Computed values

ordered In0.8Al0.2N(110) (space group C2/m), 12.1 Å film / PBEsol+D3 (remark: doubtful: it includes the strain energy of another functional's geometry) / surface energy 2.38 J/m²
Cd2Zn2Te3Se (space group Fmm2) / GGA-PBE / mean distance from Se to its 4 nearest neighbours 2.614 Å
Pd2GaSb(100) (space group Pmn21), 7.5 Å film / revPBE / theoretical band gap 0.00 eV
Bi2Te3 (space group R-3m) / r2SCAN+D3(BJ) / theoretical band gap 0.47 eV; vs experiment: band gap = 0.13 eV (trigonal)
Ca3SiN (space group Pm-3m) / LDA / Poisson's ratio (Hill average) 0.229 / longitudinal speed of sound in a polycrystal 6.984 km/s / transverse speed of sound in a polycrystal 4.139 km/s / elastic Debye temperature 498.2 K
diamond (C), (111) slab, 12.3 Å film, hydrogen-capped / GGA-PBEsol / theoretical smallest direct gap 2.725 eV; vs experiment: bulk C (diamond, Fd-3m): smallest direct gap = 7.02 eV (single crystal, 295 K, type IIb, optical)
hcp Mn(0001), 4.0 Å film / r²SCAN (remark: doubtful) / work function 4.88 eV; vs experiment: Mn (I-43m): work function = 3.76 eV (photoelectric)
AuCuSn2(10-10) (space group P-3m1), 11.0 Å film / optB88-vdW (remark: doubtful: it includes the strain energy of another functional's geometry) / surface energy 0.94 J/m²
zincblende BP(110), 11.3 Å film / GGA-PBEsol / ionization energy 5.56 eV
ordered NbAs0.5P0.5(010) (space group Pc), 9.6 Å film / GGA-PBEsol / work function 4.01 eV
GaTe (space group R3m), atomically thin sheet, 1 layer / LDA / theoretical band gap 1.43 eV; vs experiment: GaTe (C2/m): band gap = 1.67 eV (nanostructure, 4 layers, room-temperature photoluminescence peak)
BaSrHfTiO6 (space group Pmm2) / SevenNet-0 (machine-learned potential) (remark: doubtful: the cell and its end members may not have kept one structure) / energy of mixing from BaSrTi2O6 and BaSrHf2O6 in the P4mm structure 4.361 meV/atom
ordered NiGe0.5Si0.5(010) (space group P21/m), 5.1 Å film / GGA-PBE / density of states within about 0.2 eV of the Fermi level 0.544 states/eV per atom
KSn2AsBr2 (space group P-6m2) / PET-OMAD-S (machine-learned potential) / lowest optical phonon at the zone centre (negative if imaginary) 42.72 cm⁻¹
VMoCo4 (space group C2/m) / revPBE / theoretical band gap 0.00 eV
alpha-ScHO2(010), 6.5 Å film / GGA-PBE / distance between the film's outermost nuclei 5.231 Å / shortest distance between two atoms 0.995 Å
MoSi2-type Ti2Zn (space group I4/mmm) / LAK / density of states within about 0.4 eV of the Fermi level 0.714 states/eV per atom
HfPdSi (space group Pnma), Sn_Si, 1 in 8 / rev-vdW-DF2 (remark: doubtful: it includes the strain energy of another functional's geometry) / substitution energy 1.83 eV
ordered Ge0.5Si2.5N4 (space group R-3m), V_Si^{×} (6-fold site), 28-atom cell / r²SCAN (remark: doubtful) / net spin moment of the cell 4 μB
Li2MgTl(110) (space group Fm-3m), 9.4 Å film / PW91 (remark: doubtful: it includes the strain energy of another functional's geometry) / surface energy 0.55 J/m²
rocksalt CdS(001) (space group Fm-3m), 10.8 Å film / GGA-PBE / ionization energy 5.14 eV; vs experiment: CdS (P63mc): ionisation energy = 7.26 eV (photoemission)
SnP3(10-11) (space group R-3m), 5.4 Å film / r²SCAN / density of states within about 0.2 eV of the Fermi level 0.272 states/eV per atom
alpha-PbF2(010) (space group Pnma), 9.6 Å film / r²SCAN / mean distance to the nearest neighbour 2.378 Å / distance between the film's outermost nuclei 7.673 Å / shortest distance between two atoms 2.272 Å
Ba2CaMoO6(110) (space group Fm-3m), 8.8 Å film / PET-OMAD-S (machine-learned potential) / surface energy 0.97 J/m²